half-Heusler MgCuSb (F-43m): calculated and measured properties

Volume. Measurements give 19.55 Å³/atom (diffraction). Calculations give 19.73 Å³/atom with r²SCAN, 18.78 Å³/atom with LDA, 20.44 Å³/atom with LAK, 19.48 Å³/atom with PET-OMAD-S (machine-learned potential), 19.4 Å³/atom with PBE+D3, 19.94 Å³/atom with HSE06, 19.52 Å³/atom with GGA-PBEsol, 19.93 Å³/atom with AM05, 19.37 Å³/atom with SCAN, 20.73 Å³/atom with BEEF-vdW, 20.35 Å³/atom with GGA-PBE, 19.78 Å³/atom with HISS, 19.67 Å³/atom with PET-MAD-S 1.6 (machine-learned potential) and 20.18 Å³/atom with PET-OMat-S (machine-learned potential).

Lattice constant a. In the lab it is 6.15 Å, 6.152 Å (cubic fluorite-like), 6.164 Å (cubic) and 6.168 Å (diffraction). Calculations give 6.166 Å with GGA-PBEsol, 6.186 Å with r²SCAN and 6.252 Å with GGA-PBE.